Relaxed structures from a DFT study of interstitial Ag in AlP (F-43m)

They can include metastable forms and reference structures, such as a clean host or a free molecule. Learned potentials proposed many of the starting structures, and made any amorphous part.

A periodic cell (AgAl27P27, charge -1), relaxed in DD-RSH-CAM with forces of up to 0.15 eV/Å left:
55
Lattice="-8.2175 0 8.2175 0 8.2175 8.2175 -8.2175 8.2175 0" pbc="T T T"
Al -5.473 5.482 0.016
Al -8.199 5.481 2.742
Al -2.744 5.479 2.747
Al -5.466 8.198 2.748
Al -8.218 10.953 2.741
Al -5.467 2.728 2.75
P -4.107 4.114 4.111
P -6.847 6.853 4.116
P -9.591 9.595 4.092
Al -8.227 8.222 5.447
Al -8.215 2.738 5.479
Al -2.748 2.728 5.473
Al -5.47 5.478 5.476
Al -0.014 5.481 5.48
Al -13.685 8.219 5.476
Al -2.748 8.2 5.476
Al -10.873 5.545 5.564
Al -5.558 10.848 5.576
P -6.844 4.103 6.848
P -4.115 6.856 6.848
P -12.34 9.595 6.849
P -9.598 12.333 6.837
P -9.538 6.898 6.897
P -6.919 9.529 6.916
Al -8.218 5.433 8.22
Al -2.743 5.484 8.203
Al -10.988 8.223 8.214
Al -5.444 8.22 8.227
Al -2.741 10.95 8.217
Al -13.69 10.955 8.221
Al -8.221 10.981 8.22
Al -8.215 16.42 8.22
P -6.901 6.897 9.544
P -9.527 9.538 9.53
P -12.314 12.332 9.545
P -9.592 4.101 9.59
P -12.319 6.853 9.589
P -15.059 9.582 9.595
P -4.096 9.595 9.588
P -6.836 12.331 9.599
P -9.588 15.062 9.589
Al -5.558 5.548 10.871
Al -10.881 10.864 10.878
Al -8.213 8.223 10.994
Al -2.747 8.22 10.96
P -9.588 6.853 12.325
P -12.325 9.562 12.33
P -6.845 9.594 12.345
P -15.11 12.322 12.343
Ag -12.343 12.315 12.342
P -9.544 12.328 12.314
P -12.324 15.105 12.326
P -9.588 9.582 15.061
P -12.335 12.327 15.109
P -15.062 15.063 15.065

A periodic cell (AgAl27P27, net moment 1 μB), relaxed in DD-RSH-CAM:
55
Lattice="-8.2175 0 8.2175 0 8.2175 8.2175 -8.2175 8.2175 0" pbc="T T T"
Al -0.085 0.041 0.063
Al -2.664 2.631 0.078
Al -5.48 5.472 0.068
Al -2.675 0.041 2.664
Al -0.095 2.634 2.65
Al -2.752 5.463 2.734
Al -5.495 8.203 2.734
P -4.123 4.101 4.104
P -6.862 6.836 4.099
P -9.607 9.574 4.12
Al -5.493 0.045 5.468
Al -2.752 2.73 5.472
Al -10.894 5.471 5.481
Al -5.49 5.463 5.471
Al -0.087 5.474 5.457
Al -8.228 8.203 5.466
Al -2.753 8.204 5.476
Al -5.491 10.87 5.471
P -6.859 4.1 6.838
P -4.119 6.836 6.842
P -6.871 9.57 6.849
P -9.605 12.313 6.844
P -9.582 6.856 6.852
P -12.328 9.589 6.85
Al -5.49 2.729 8.207
Al -8.229 5.463 8.206
Al -10.962 8.211 8.216
Al -5.486 8.205 8.206
Al -8.234 10.95 8.214
Al -10.965 13.679 8.211
P -9.598 4.122 9.58
P -12.325 6.856 9.598
P -6.876 6.858 9.558
P -15.061 9.572 9.57
P -9.6 9.589 9.579
P -4.139 9.571 9.591
P -12.335 12.313 9.572
P -6.866 12.312 9.587
P -9.598 15.041 9.58
Al -5.503 5.475 10.875
Al -8.238 8.211 10.942
Al -10.965 10.951 10.944
Al -8.232 13.68 10.949
Al -5.49 10.948 10.952
P -15.167 12.255 12.226
P -9.62 6.858 12.304
P -12.33 9.57 12.309
P -6.872 9.592 12.305
P -9.593 12.313 12.312
P -12.287 15.124 12.261
Al -8.229 10.948 13.687
Ag -13.705 13.623 13.691
P -9.589 9.574 15.038
P -15.134 15.124 15.11
P -12.248 12.248 15.152
